Simulation summary

scheelite-type LuVO4 (I41/a), Ti substituting for V, 1 in 4 by PBEsol => theoretical widest DOS gap near the Fermi level EF 2.432 eV, theoretical ε(lowest unoccupied) − ε(highest occupied) 0.000 eV [experiment: undoped LuVO4 (I41/amd): band gap 3.87 eV (luminescence excitation spectra)]
Al8P5Sb3 (Amm2), neutral P interstitial, 32-atom cell by PBEsol (remark: doubtful) => theoretical widest DOS gap near the Fermi level EF 0.527 eV
Zn3Se2Te (#44) by MS1 => theoretical widest DOS gap near the Fermi level EF 1.378 eV, theoretical ε(lowest unoccupied) − ε(highest occupied) 1.378 eV
Cd3Zn3S4Se2 (#115), P replacing Se, substituted fraction x = 1/4 by HSE06 (remark: doubtful: a hybrid seldom loses a moment, so this one has probably kept a false state from its start) => theoretical widest DOS gap near the Fermi level EF 1.664 eV, theoretical ε(lowest unoccupied) − ε(highest occupied) 0.000 eV, total spin magnetic moment of the cell 0.000 Bohr magnetons, highest spin moment of any atom 0.000 Bohr magnetons
AgHgPS4 (#7), Te replacing S (site 1 of 4), substituted fraction x = 1/16 by SCAN0 => theoretical widest DOS gap near the Fermi level EF 3.134 eV, theoretical ε(lowest unoccupied) − ε(highest occupied) 3.134 eV [experiment: undoped AgHgPS4 (Pc): band gap 2.63 eV (optical band gap)]
Cs2BaSn2Te4 (#12), neutral interstitial Ba, supercell of 27 atoms by PBEsol => theoretical widest DOS gap near the Fermi level EF 0.688 eV, theoretical ε(lowest unoccupied) − ε(highest occupied) 0.688 eV
In2B25P27 (#160), dopants on mutually distant sites by r2SCAN => theoretical widest DOS gap near the Fermi level EF 1.086 eV, theoretical ε(lowest unoccupied) − ε(highest occupied) 1.086 eV
Si2S3Se (#8), Cl replacing S (site 2 of 3), substituted fraction x = 1/24 by HSE06+D3 => theoretical widest DOS gap near the Fermi level EF 2.618 eV, theoretical ε(lowest unoccupied) − ε(highest occupied) 0.953 eV, total spin magnetic moment of the cell 1 Bohr magnetons, highest spin moment of any atom 0.148 Bohr magnetons
Cu2InAlO4 (#12), neutral vacancy on the Al sublattice, supercell of 32 atoms by r²SCAN+rVV10 => theoretical widest DOS gap near the Fermi level EF 1.101 eV, theoretical ε(lowest unoccupied) − ε(highest occupied) 0.000 eV
LiBaBO3 (P21/c) by BEEF-vdW => theoretical widest DOS gap near the Fermi level EF 4.687 eV, theoretical ε(lowest unoccupied) − ε(highest occupied) 4.687 eV
Sr2SnO4 (#138), Ba replacing Sr, substituted fraction x = 1/8 by r2SCAN => theoretical widest DOS gap near the Fermi level EF 3.578 eV, theoretical ε(lowest unoccupied) − ε(highest occupied) 3.578 eV [experiment: undoped Sr2SnO4 (Cmce): optical gap 4.6 eV (roughly, at an unstated temperature, by optical absorption)]
Pb5S2Te3 (#12), Bi replacing Te (site 1 of 2), substituted fraction x = 1/9 by HSE06 => theoretical widest DOS gap near the Fermi level EF 0.709 eV, theoretical ε(lowest unoccupied) − ε(highest occupied) 0.000 eV
BeAg2SiS4 (#82), Sb replacing Si, substituted fraction x = 1/5 by r²SCAN+D3(BJ) => theoretical widest DOS gap near the Fermi level EF 1.170 eV, theoretical ε(lowest unoccupied) − ε(highest occupied) 0.261 eV
CsNiF3 (R3m), Mn substituting for Ni (site 1 of 2), 1 in 6 by HSE06 => theoretical widest DOS gap near the Fermi level EF 4.705 eV, theoretical ε(lowest unoccupied) − ε(highest occupied) 4.705 eV, total spin magnetic moment of the cell 7 Bohr magnetons, highest spin moment of any atom 4.432 Bohr magnetons
fergusonite GdNbO4 by r²SCANh => theoretical widest DOS gap near the Fermi level EF 4.916 eV, theoretical ε(lowest unoccupied) − ε(highest occupied) 4.916 eV, highest spin moment of any atom 6.950 Bohr magnetons [experiment: band gap 4.93 eV (monoclinic fergusonite, powder, UV-vis diffuse reflectance)]
rock-salt SrO (Fm-3m), Pb substituting for Sr, 1 in 16 by mBEEF => theoretical widest DOS gap near the Fermi level EF 3.372 eV, theoretical ε(lowest unoccupied) − ε(highest occupied) 3.372 eV [experiment: undoped SrO (NaCl type, Fm-3m): band gap 6.0 eV (approximate)]
orthorhombic BeSiN2 (Pna21), Pt substituting for Si, 1 in 8 by vdW-DF3-opt1 => theoretical widest DOS gap near the Fermi level EF 2.820 eV, theoretical ε(lowest unoccupied) − ε(highest occupied) 0.413 eV
PtS (P42/mmc) by PBEsol => theoretical widest DOS gap near the Fermi level EF 0.456 eV, theoretical ε(lowest unoccupied) − ε(highest occupied) 0.456 eV [experiment: band gap 0.64 eV (tetragonal, B17, polycrystal, thermal gap, p-type)]
n = 2 Ruddlesden–Popper Sr3Ti2O7 by PBEsol+U => theoretical widest DOS gap near the Fermi level EF 2.345 eV, theoretical ε(lowest unoccupied) − ε(highest occupied) 2.345 eV [experiment: band gap 3.2 eV (layered perovskite)]
chalcopyrite ZnGeP2, In replacing Zn, substituted fraction x = 1/10 by r²SCAN+SOC => theoretical widest DOS gap near the Fermi level EF 1.435 eV, theoretical ε(lowest unoccupied) − ε(highest occupied) 0.000 eV [experiment: undoped ZnGeP2 (chalcopyrite, I-42d): band gap 2.2 eV (298 K)]
Al2SSe2 (I41md), Te substituting for S, 1 in 6 by HSE12 => theoretical widest DOS gap near the Fermi level EF 3.621 eV, theoretical ε(lowest unoccupied) − ε(highest occupied) 3.621 eV
pyrochlore Ca2Ta2O7, As replacing O (next to 4 Ca), substituted fraction x = 1/28 by WC => theoretical widest DOS gap near the Fermi level EF 1.386 eV, theoretical ε(lowest unoccupied) − ε(highest occupied) 0.000 eV
TlMnSbI6 (#149) by HSE06 => theoretical widest DOS gap near the Fermi level EF 2.694 eV, theoretical ε(lowest unoccupied) − ε(highest occupied) 2.694 eV, highest spin moment of any atom 4.698 Bohr magnetons
Ni2SiO4 spinel, Te replacing Ni, substituted fraction x = 1/8 by HSE06 => theoretical widest DOS gap near the Fermi level EF 2.074 eV, theoretical ε(lowest unoccupied) − ε(highest occupied) 2.074 eV, total spin magnetic moment of the cell 14 Bohr magnetons, highest spin moment of any atom 1.746 Bohr magnetons
Hg2Zn4SeTe5 (#156) by r2SCAN => theoretical widest DOS gap near the Fermi level EF 0.215 eV, theoretical ε(lowest unoccupied) − ε(highest occupied) 0.215 eV
BaMgF4 (#36), Cl replacing F (site 3 of 4), 12.5% Cl doping by HSE06 => theoretical widest DOS gap near the Fermi level EF 7.396 eV, theoretical ε(lowest unoccupied) − ε(highest occupied) 7.396 eV [experiment: undoped BaMgF4 (Cmc21): optical gap 9.5 eV (absorption onset from transmission and excitation spectra)]
Nb4Co5Sb5 (I-4), neutral Sb-on-Co antisite (8-fold site), 28-atom cell by HSE06 => theoretical widest DOS gap near the Fermi level EF 0.491 eV, theoretical ε(lowest unoccupied) − ε(highest occupied) 0.147 eV
Cs3RbK2Sb2 (#156) by DD-r²SCANH => theoretical widest DOS gap near the Fermi level EF 1.187 eV, theoretical ε(lowest unoccupied) − ε(highest occupied) 1.187 eV
LiNbO3-type ZnTiO3 (R3c), Ce substituting for Ti, 1 in 8 by HSE06 => theoretical widest DOS gap near the Fermi level EF 4.242 eV, theoretical ε(lowest unoccupied) − ε(highest occupied) 4.242 eV [experiment: undoped ZnTiO3 (R-3): band gap 3.1 eV]
Ag3SO4F (#215), Cd replacing Ag, substituted fraction x = 1/12 by PBEsol => theoretical widest DOS gap near the Fermi level EF 0.391 eV, theoretical ε(lowest unoccupied) − ε(highest occupied) 0.000 eV
γ-GaSe (#160), Cr replacing Ga (site 1 of 2), substituted fraction x = 1/14 by DD-r²SCANH (remark: doubtful: the moment doesn't fit the electron count, so bands are partly filled on this k-mesh) => theoretical widest DOS gap near the Fermi level EF 0.712 eV, theoretical ε(lowest unoccupied) − ε(highest occupied) 0.000 eV, total spin magnetic moment of the cell 3.25 Bohr magnetons, highest spin moment of any atom 3.419 Bohr magnetons [experiment: undoped GaSe (R3m): band gap 2.0 eV]
AlBNP (#160) by r²SCAN+D3(BJ) => theoretical widest DOS gap near the Fermi level EF 1.045 eV, theoretical ε(lowest unoccupied) − ε(highest occupied) 1.045 eV